DFT results

We ran PBEsol on Y-123 (YBa2Cu3O7) (-1.5% biaxial strain in the (010) plane) and found that its lattice constant a is 3.730 Å, its lattice constant b is 3.917 Å, its lattice constant c is 11.33 Å, its density is 6.683 g/cm³, its mean distance to the nearest neighbour is 2.062 Å and its shortest distance from Y to its first shell of neighbours is 2.347 Å. Experimentally, YBa2Cu3O7 (Pmmm) has a = 3.816, b = 3.882, c = 11.655 Å (diffraction, on the paper's own axes). Experimentally, unstrained YBa2Cu3O7 (Pmmm) has a density of 6.38 g/cm³ (X-ray density).
When Sc2ZrAs2S2 (Pmmm) is calculated with PBEsol, the lattice constant a is 5.165 Å, the lattice constant b is 5.272 Å, the lattice constant c is 5.301 Å, the density is 4.545 g/cm³, the mean distance to the nearest neighbour is 2.590 Å and the shortest distance from As to its first shell of neighbours is 2.583 Å.
When Sb2Te3 (antimony tritelluride) (Pnma) is calculated with r2SCAN+D3(BJ), the lattice constant a is 13.01 Å, the lattice constant b is 4.240 Å, the lattice constant c is 12.16 Å, the density is 6.206 g/cm³, the mean distance to the nearest neighbour is 2.873 Å and the shortest distance from Sb to another atom is 2.815 Å. Experimentally, Sb2Te3 (R-3m) has a density of 6.44 g/cm³ (298 K).
We ran LDA on NdZnSbO (P4/nmm) (+1.5% biaxial strain in the (001) plane) and found that its lattice constant a is 4.112 Å, its lattice constant c is 9.166 Å, its density is 7.443 g/cm³, its mean distance to the nearest neighbour is 2.495 Å, its shortest distance from O to its first shell of neighbours is 2.309 Å and its longest distance from O to its first shell of neighbours is 2.309 Å. As measured, unstrained NdZnSbO (ZrCuSiAs type, tetragonal, P4/nmm) has a = 4.159, c = 9.454 Å (300 K, X-ray diffraction).
When ordered W0.25Mo0.75N (P-3m1) is calculated with r²SCAN, the lattice constant a is 2.846 Å, the lattice constant c is 11.47 Å, the density is 10.89 g/cm³, the mean distance to the nearest neighbour is 2.162 Å, the shortest distance from N to its first shell of neighbours is 2.139 Å and the longest distance from N to its first shell of neighbours is 2.215 Å.
When ordered LiTa0.5Nb0.5O3 (C2) (+1% biaxial strain in the (100) plane) is calculated with r²SCAN, the lattice constant a is 5.034 Å, the lattice constant b is 9.724 Å, the lattice constant c is 5.089 Å, the density is 5.222 g/cm³, the mean distance to the nearest neighbour is 1.976 Å and the shortest distance from Li to its first shell of neighbours is 2.039 Å.
We ran PBE on ScFe4Ag2In2 (P63/mmc) and found that its lattice constant a is 4.475 Å and its lattice constant c is 18.21 Å.
When w-boron nitride (P63mc) (+3% biaxial strain in the (0001) plane) is calculated with PBEsol, the lattice constant a is 2.618 Å, the lattice constant c is 4.191 Å, the density is 3.312 g/cm³, the mean distance to the nearest neighbour is 1.572 Å, the shortest distance from N to its first shell of neighbours is 1.572 Å and the longest distance from N to its first shell of neighbours is 1.600 Å. When unstrained BN (wurtzite (B4), P63mc) is measured, a = 2.55, c = 4.215 Å (X-ray powder diffraction). When unstrained BN (wurtzite, P63mc) is measured, the density is 3.47 g/cm³ (calculated from X-ray data).
We ran PBEsol on FeNbO4 (ferric niobate) (Cmmm) (remark: not the ground state) and found that its lattice constant a is 6.523 Å, its lattice constant b is 6.702 Å, its lattice constant c is 3.023 Å, its density is 5.346 g/cm³ and its mean distance to the nearest neighbour is 1.981 Å.
We ran PBE+U on Mn3Cu3GaO8 (C2/m) and found that its lattice constant a is 11.14 Å, its lattice constant b is 6.445 Å, its lattice constant c is 6.801 Å and its β of the conventional cell is 123.2 °.
When HfSnO4 (I41/a) (at 8 GPa) is calculated with r²SCAN, the lattice constant a is 5.012 Å, the lattice constant c is 10.36 Å, the density is 9.221 g/cm³, the mean distance to the nearest neighbour is 1.995 Å and the shortest distance from Sn to another atom is 1.973 Å.
When Ta3SiC4 (P-43m) is calculated with r²SCAN, the lattice constant a is 4.724 Å, the density is 9.749 g/cm³, the mean distance to the nearest neighbour is 1.984 Å, the shortest distance from Ta to its first shell of neighbours is 2.091 Å and the longest distance from Ta to its first shell of neighbours is 2.091 Å.